Calculated properties

Ga$_5$AlN$_6$ in No. 65 (-1% isotropic strain within the (001) plane) was studied in DFT (r2SCAN), where its lattice constant a equals 4.147 Å, its lattice constant b equals 12.45 Å, its length of lattice vector c equals 4.230 Å, its density equals 6.987 g cm⁻³, its ⟨d$_{NN}$⟩ equals 2.061 Å and its shortest Al–neighbor distance in the first coordination shell equals 2.031 Å. TaInS2 in P-6m2 (+1.2% uniaxial strain along [0001]) was studied in DFT (r2SCAN), where its lattice constant a equals 3.313 Å, its length of lattice vector c equals 8.905 Å, its density equals 7.061 g cm⁻³, its ⟨d$_{NN}$⟩ equals 2.574 Å, its shortest In–neighbor distance in the first coordination shell equals 2.894 Å and its longest In–neighbour distance in the first coordination sphere equals 2.894 Å. GeS$_2$ in No. 72 was studied in DFT (LDA), where its computed electronic band gap equals 1.67 eV. When GeS2 (phase not stated) is measured, the band gap is 3.4 eV. Within PET-OMat-S (machine-learned potential), Pt$_3$Ni$_2$In in No. 123 (at the lattice parameters of Pt$_3$Ni$_2$Au) (remark: without LO-TO splitting) is found to have a highest-frequency Γ mode without LO–TO splitting of 230 cm^-1. MgGeF$_6$ in No. 225 was studied in DFT (PBEsol), where its formation energy from the elements equals -2.89 eV/atom. ZnSiN$_2$ in No. 160 (at 10 GPa) was studied in TASK, where its computed electronic band gap equals 1.89 eV. A15 Ta$_3$Au was studied in PET-OMAD-S (machine-learned potential), where its V/N equals 17.3 Å3/atom. Experiment gives it a volume of 17.78 Å³/atom (diffraction). Within TM, delta-Pd$_2$Al$_3$ (at 4.5 GPa) is found to have an electronic density of states near the Fermi level (within about 0.2 eV) of 0.232 states/eV per atom.